Calculated properties

YCoAl in Cmcm, orthorhombic, spin-unpolarized; r2SCAN; cell volume per atom: 17.2 Å³/atom
CsBiS2 in R-3m, rhombohedral; r2SCAN+rVV10; cell volume per atom: 30.1 Å³/atom
Sr2Ag9Ga8 in R-3m; r2SCAN; cell volume per atom: 19.1 Å³/atom
NiGa5 in I4/mcm, tetragonal; r2SCAN; cell volume per atom: 15.8 Å³/atom
CoTaO4 in I41md; PBE; cell volume per atom: 10.5 Å³/atom
Mg(SO3F)2·2H2O in P21/c, monoclinic; r2SCAN+rVV10; cell volume per atom: 11.2 Å³/atom
Rb3Mn2Pd2F12 in Pmm2, orthorhombic; r2SCAN+U; cell volume per atom: 15.6 Å³/atom
MnPa2O6 in P42/mnm, tetragonal; r2SCAN+U; cell volume per atom: 14.6 Å³/atom
EuCdSi in P-62m, hexagonal; r2SCAN; cell volume per atom: 23.4 Å³/atom
Ag2TeS3 in Cmc21, orthorhombic; r2SCAN+rVV10; cell volume per atom: 23.2 Å³/atom [observed: Ag2TeS3 (Cc): volume 22.90 Å³/atom (diffraction)]
TcBr4 (technetium(IV) bromide) in I4/mmm, tetragonal; r2SCAN+rVV10; cell volume per atom: 28.1 Å³/atom [observed: TcBr4 (Pbca): volume 28.38 Å³/atom (157 K, diffraction)]
ThSiO4 in I41/a; r2SCAN+rVV10; cell volume per atom: 12.0 Å³/atom [observed: ThSiO4 (I41/amd): volume 13.39 Å³/atom (diffraction)]